Computed values

compound & space group & case & measured & functional & remark & result \\
\hline
Mo2Pt2Se5Te3 & Pm & - & - & DFT-LDA & - & density of states N(E) averaged over approximately E_F ± 0.4 eV 0.623 states/eV per atom \\
Ag2P4Sr3Zn2 & P-3m1, No. 164 & -2.4% equibiaxial strain in (10-10) & - & PET-OMat-S (machine-learned potential) & - & energy difference ΔE with respect to the unstrained lattice 9.482 meV per atom; mean biaxial stress (tension positive) -2.877 GPa \\
Sr2Au4AgSn3 & P-4m2 & - & - & r2SCAN meta-GGA & - & density of states N(E) averaged over approximately E_F ± 0.2 eV 0.339 states/eV per atom \\
TaIr2Co & Amm2 & on the lattice of MoIr2Co & - & GGA-PBEsol & - & density of states N(E) averaged over approximately E_F ± 0.2 eV 0.554 states/eV per atom; arithmetic mean of the Voigt and Reuss shear moduli 193.9 GPa; aggregate Young's modulus Y (VRH) 496.7 GPa; polycrystalline Poisson's ratio ν (Hill average) 0.281; longitudinal wave velocity of the polycrystalline aggregate 5.723 km/s; transverse acoustic velocity v_T in polycrystalline form 3.159 km/s \\
RuO4 & C2/c & +2% biaxial strain in the (001) plane & - & HSE06+D3 & - & computed smallest direct gap 3.946 eV; energy difference ΔE with respect to the unstrained lattice 0.195 meV per atom; mean biaxial stress (tension positive) 0.386 GPa \\
Ba7AlBi2O2 & I4/mmm & - & - & MACE-MPA-0 (machine-learned potential) & - & arithmetic mean of the Voigt and Reuss shear moduli 16.51 GPa; aggregate Young's modulus Y (VRH) 42.18 GPa; second-order elastic constant C11 57.38 GPa; second-order elastic constant C12 18.63 GPa; second-order elastic constant C13 19.66 GPa; second-order elastic constant C33 53.65 GPa \\
La4As2SbBi & P2/m & - & - & r2SCAN meta-GGA & - & computed electronic band gap 0.00 eV \\
Au2BaP4 & Fddd, No. 70 & 2 GPa & Au2BaP4 (Fddd) at ambient pressure: volume 22.54 Å³/atom (293 K, diffraction) & GGA-PBEsol & - & volume 21.3 A^3/atom \\
ordered MgGe0.5Si0.5N2 & I-4, No. 82 & - & - & PET-OMAD-S (machine-learned potential) & - & incompressibility 162 GPa \\
trirutile O6Ta2V & - & +3% biaxial (001) strain at constant perpendicular cell length & - & HSE06 hybrid DFT & not the ground state & magnetic moment per atom 0.33 μB per atom \\
ordered In0.75Ga0.25Sn & Cmmm, No. 65 & - & - & AM05 & doubtful: the k-mesh, or the interpolation on it, may be too coarse & density of states N(E) averaged over approximately E_F ± 0.2 eV 0.486 states/eV per atom \\
H6MgPbSr & P3m1, No. 156 & - & - & PET-MAD-S 1.6 (machine-learned potential) & - & arithmetic mean of the Voigt and Reuss shear moduli 16.15 GPa; aggregate Young's modulus Y (VRH) 41.13 GPa; second-order elastic constant C11 53.19 GPa; second-order elastic constant C12 20.75 GPa; second-order elastic constant C13 15.19 GPa; second-order elastic constant C33 64.09 GPa \\
Chevrel-phase Mo6NpSe8 & - & +1.5% biaxial (0001) strain at constant perpendicular cell length & - & GGA-PBEsol & - & magnetic moment per atom 0.23 μB per atom \\
TiNbNi2Zn2 & P-3m1 & -1.5% biaxial strain in the (0001) plane & - & r2SCAN meta-GGA & - & (0001) out-of-plane strain 1.005 % \\
C2FeMgO6 & R-3, No. 148 & - & - & TASK & - & magnetic moment per atom 0.40 μB per atom \\
ordered Zr0.5Ti0.5SnSe & P4mm, No. 99 & - & - & DFT-LDA & - & density of states N(E) averaged over approximately E_F ± 0.2 eV 0.410 states/eV per atom \\
ordered MnAl1.5Ga1.5 & Cmm2, No. 35 & - & - & GGA-PBEsol & - & volume 13.7 A^3/atom \\
ordered CuAlS0.5Se1.5 & P1, No. 1 & - & - & PET-OMat-S+D3(BJ) (machine-learned potential) & - & volume 20.4 A^3/atom \\
O7Si2VZr & C2, No. 5 & spin-restricted & - & revTPSS & doubtful: it includes the strain energy of another functional's geometry & ΔE with respect to the FM-initialized state 1307 meV per V atom \\
CrNi6P & P4/mmm & - & - & MACE-MPA-0 (machine-learned potential) & - & arithmetic mean of the Voigt and Reuss shear moduli 82.27 GPa; aggregate Young's modulus Y (VRH) 217.4 GPa; second-order elastic constant C11 279.8 GPa; second-order elastic constant C12 150.2 GPa; second-order elastic constant C13 169.3 GPa; second-order elastic constant C33 292.8 GPa \\
NNiZn & P4/mmm, No. 123 & - & - & vdW-DF3-opt1 & - & incompressibility 165 GPa \\
Ba4CuPdZn2 & P-6m2, No. 187 & - & - & rVV10 & - & heat of formation -0.32 eV/atom \\
PbTe2Zn & R3m, No. 160 & - & - & r²SCAN+D3(BJ) & - & lowest zone-centre optic mode frequency (negative when imaginary) 24.54 cm⁻¹ \\
InNaTe & Cmcm, No. 63 & - & - & HSE06 hybrid DFT & doubtful: it includes the strain energy of another functional's geometry & heat of formation -0.68 eV/atom \\